DFT results

1. lithium hexafluorophosphate [R-3], substitutional Nb impurity at the P site, site fraction 1/4: DFT-PBEsol calculated largest energy gap near the Fermi level 4.835 eV, calculated E<sub>gap</sub> (HOMO-LUMO) 4.835 eV
2. magnesium cadmium zinc oxide (MgCdZn<sub>2</sub>O<sub>4</sub>) [P3m1], neutral missing O atom (next to 3 Mg and 1 Zn), simulation box of 32 atoms: HSE06@PBE calculated largest energy gap near the Fermi level 1.118 eV, calculated E<sub>gap</sub> (HOMO-LUMO) 1.118 eV
3. rubidium chloride [Cmmm], at a (110) biaxial strain of -1.2%: PBE0@PBE calculated largest energy gap near the Fermi level 7.271 eV, calculated E<sub>gap</sub> (HOMO-LUMO) 7.271 eV [lab value: unstrained RbCl (Fm-3m): band gap 8.3 eV]
4. NaGe<sub>3</sub>P<sub>3</sub> [Pmc2<sub>1</sub>], substitutional Ca impurity at the Na site, site fraction 1/4: DFT (LDA) calculated largest energy gap near the Fermi level 0.721 eV, calculated E<sub>gap</sub> (HOMO-LUMO) 0.000 eV [lab value: undoped NaGe3P3 (Pmc21): band gap 2.06 eV (powder, diffuse reflectance)]
5. Hf<sub>2</sub>GeSiO<sub>8</sub> [I-4], neutral missing O atom (next to 1 Ge), simulation box of 24 atoms: HSE06@PBE calculated largest energy gap near the Fermi level 4.509 eV, calculated E<sub>gap</sub> (HOMO-LUMO) 4.509 eV
6. tetragonal PbTiO3 [P4mm], Sb substituting for Ti, under +2% of biaxial strain in the (001) plane, 1 in 8: PBE+U calculated largest energy gap near the Fermi level 2.366 eV, calculated E<sub>gap</sub> (HOMO-LUMO) 0.000 eV
7. barium hafnium titanium oxide (Ba<sub>3</sub>HfTi<sub>2</sub>O<sub>9</sub>) [Pmm2], neutral missing Ba atom (site 2 of 2), simulation box of 30 atoms: DFT-PBE (remark: doubtful: the moment doesn't fit the electron count, so bands are partly filled on this k-mesh) calculated largest energy gap near the Fermi level 2.152 eV, calculated E<sub>gap</sub> (HOMO-LUMO) 0.000 eV
8. hafnium zirconium titanium oxide (HfZr<sub>2</sub>TiO<sub>8</sub>) [Fmm2], substitutional Cl impurity at the O site (4-fold site), site fraction 1/16: DFT-PBE calculated largest energy gap near the Fermi level 3.200 eV, calculated E<sub>gap</sub> (HOMO-LUMO) 0.038 eV
9. chalcopyrite copper gallium sulfide, neutral H in an interstitial position, simulation box of 32 atoms: vdW-DF-C09 (remark: doubtful: the moment doesn't fit the electron count, so bands are partly filled on this k-mesh) calculated largest energy gap near the Fermi level 0.276 eV, calculated E<sub>gap</sub> (HOMO-LUMO) 0.000 eV [lab value: CuGaS2 (I-42d): band gap 2.53 eV (with an exciton binding energy of 29 meV added, extrapolated to 0 K, by photoluminescence, on a single crystal)]
10. Cu3In2AlO6 [C2/m]: B3LYP+D3(BJ) calculated largest energy gap near the Fermi level 2.458 eV, calculated E<sub>gap</sub> (HOMO-LUMO) 2.458 eV
11. H<sub>2</sub>Cd<sub>2</sub>O<sub>2</sub>BrCl [P3m1], substitutional Se impurity at the Br site, site fraction 1/4: DFT-PBEsol calculated largest energy gap near the Fermi level 0.894 eV, calculated E<sub>gap</sub> (HOMO-LUMO) 0.000 eV
12. La2Sn2O7 [Fd-3m], neutral O vacancy (next to 4 La), 44-atom cell: r²SCANh (remark: doubtful: the run may have ended in a false, metastable or unconverged electronic or spin state) calculated largest energy gap near the Fermi level 3.074 eV, calculated E<sub>gap</sub> (HOMO-LUMO) 0.000 eV, total magnetization of the cell 0.500 μB, largest on-site spin moment 0.030 μB [lab value: undoped La2Sn2O7 (pyrochlore, Fd-3m): band gap 4.5 eV]
13. HfPtS2Se2 [Pm], neutral S-on-Pt antisite, 24-atom cell: r²SCAN+D3(BJ) calculated largest energy gap near the Fermi level 0.838 eV, calculated E<sub>gap</sub> (HOMO-LUMO) 0.838 eV
14. HfSi<sub>5</sub>N<sub>8</sub> [I-4], neutral native N interstitial, simulation box of 28 atoms: HSE06@PBE calculated largest energy gap near the Fermi level 1.948 eV, calculated E<sub>gap</sub> (HOMO-LUMO) 1.413 eV, total magnetization of the cell 0.999 μB, largest on-site spin moment 0.144 μB
15. Ga2AlN3 [P3m1], P substituting for N (site 1 of 6), 1 in 24: DFT-PBEsol calculated largest energy gap near the Fermi level 1.572 eV, calculated E<sub>gap</sub> (HOMO-LUMO) 1.572 eV [lab value: Ga2AlN3 (alloy, P63mc): band gap 4.09 eV (film, photoluminescence peak)]
16. LiH2OBr [Cmcm], neutral O interstitial, 40-atom cell: HSE06@PBE calculated largest energy gap near the Fermi level 4.547 eV, calculated E<sub>gap</sub> (HOMO-LUMO) 4.547 eV